hexagonal CrWN2 [P-6m2] by PET-OMat-S (machine-learned potential) -> enthalpy of formation -0.4 eV/atom
AgNiPCl [R3m] by LDA -> enthalpy of formation -0.3 eV/atom
tetragonal ordered Hf0.75Zr0.25O2 [P-42m] by PBE (remark: doubtful: it includes the strain energy of another functional's geometry) -> enthalpy of formation -3.5 eV/atom
monoclinic CoZnO2 [Cm] by PBEsol -> enthalpy of formation -1.0 eV/atom
cubic Cu3SbS4 [I-43m] by MACE-MPA-0 (machine-learned potential) -> enthalpy of formation 0.3 eV/atom; vs lab value: Cu3SbS4 (I-42m): formation enthalpy = -248 kJ/mol, or -0.321 eV/atom (powder, 298 K, EMF)
Sr2Y2CP2 [P-6m2] by r2SCAN (remark: doubtful: it includes the strain energy of another functional's geometry) -> enthalpy of formation -0.7 eV/atom
RuCoNiGe6 [P3m1] by r2SCAN (remark: doubtful: it includes the strain energy of another functional's geometry) -> enthalpy of formation -0.1 eV/atom
orthorhombic V2GeO [Cmmm] by PBEsol -> enthalpy of formation -0.8 eV/atom
Cu3AsS4 [P-43m] by PBE -> enthalpy of formation 0.0 eV/atom; vs lab value: Cu3AsS4 (enargite, Pmn21): formation enthalpy = -179 kJ/mol, or -0.2319 eV/atom (298.15 K)
cubic Ni2CuSn [Fm-3m] by PET-OMat-S (machine-learned potential) -> enthalpy of formation -0.1 eV/atom
hexagonal ordered Ta0.5Nb0.5N [P-6] by PBE (remark: doubtful: it includes the strain energy of another functional's geometry) -> enthalpy of formation -1.1 eV/atom
hexagonal HfMoN2 [P-6m2] by RPBE (remark: doubtful: it includes the strain energy of another functional's geometry) -> enthalpy of formation -0.6 eV/atom
monoclinic CdVGeO5 [C2/c] by PBE+U -> enthalpy of formation -2.1 eV/atom
monoclinic ordered Mg1.5Zn1.5Al2N4 [C2] by PBE (remark: doubtful: it includes the strain energy of another functional's geometry) -> enthalpy of formation -0.7 eV/atom
CaFeCoBi2 [I-4m2] by PET-OMat-S (machine-learned potential) -> enthalpy of formation 0.1 eV/atom
TiRuP [P-62m] by PET-OMat-S (machine-learned potential) -> enthalpy of formation -1.0 eV/atom
Heusler Ni2MnSi by PBE -> enthalpy of formation -0.3 eV/atom
rhombohedral ordered PbS0.5Se0.5 [R-3m] by WC -> enthalpy of formation -0.6 eV/atom
cubic K2AgFeF6 [Fm-3m] by PBEsol -> enthalpy of formation -2.2 eV/atom
orthorhombic AsTaO4 [Pmn2_1] by PBEsol -> enthalpy of formation -2.1 eV/atom
Hf2ZrN2 [R3m] by SevenNet-0 (machine-learned potential) -> enthalpy of formation -1.5 eV/atom
HfZrSi2O8 [I-4] by LDA -> enthalpy of formation -3.6 eV/atom
YSc4GaN6 [Cm] by PBEsol -> enthalpy of formation -1.7 eV/atom
Sb3Al4P4As3 [R3m] by r2SCAN+D3(BJ) -> enthalpy of formation -0.2 eV/atom
rhombohedral AgCu3O2 [R-3m] by SevenNet-l3i5 (machine-learned potential) (remark: doubtful: it relaxed to a cell whose proportions differ from the given one's by over 8%) -> enthalpy of formation -0.4 eV/atom
rhombohedral gallium(III) sulfide [R-3c] by PBEsol+D3(BJ) (remark: doubtful: it includes the strain energy of another functional's geometry) -> enthalpy of formation -0.7 eV/atom; vs lab value: Ga2S3 (Cc): formation enthalpy = -122.8 kcal/mol (298 K)
monoclinic Sn4GePb7 [Cm] by LDA (remark: doubtful: it includes the strain energy of another functional's geometry) -> enthalpy of formation 0.2 eV/atom
tetragonal ordered SnZr0.5Ti0.5O3 [P4/mmm] by MACE-MPA-0 (machine-learned potential) -> enthalpy of formation -2.4 eV/atom
hexagonal Au2CoSn [P-6m2] by PBE (remark: not the ground state) -> enthalpy of formation 0.3 eV/atom
monoclinic SnGeBi2Te5 [Cm] by PBEsol -> enthalpy of formation -0.1 eV/atom
YNiAl [P-62m] by WC (remark: doubtful: it includes the strain energy of another functional's geometry) -> enthalpy of formation -0.6 eV/atom
PtCoSi [P63/mmc] by PBE -> enthalpy of formation -0.4 eV/atom